compound & space group & theory & volume [Å³/atom] & experiment \\
\hline
Y$_{2}$ScH$_{3}$I$_{6}$ & Cm, #8 & rVV10 & 26.0 & - \\
PtCu & Pm-3m, #221 & DFT-r2SCAN & 13.4 & - \\
Ta5Nb4Pd & P4/mmm & DFT-r2SCAN & 17.7 & - \\
La$_{2}$Zn$_{6}$Ge$_{3}$ & P-62m, #189 & DFT-r2SCAN & 19.2 & volume = 19.41 Å³/atom (diffraction) \\
zinc-blende BeTe & - & DFT-HSE06 & 22.3 & - \\
La$_{3}$PtCu & C2/m, #12 & r²SCAN+D3(BJ)-ATM & 27.7 & - \\
Ta4Rh & I4/m & MACE-MPA-0 (machine-learned potential) & 17.2 & - \\
MgY2S3 & P-3m1 & PET-OMAD-S (machine-learned potential) & 19.5 & - \\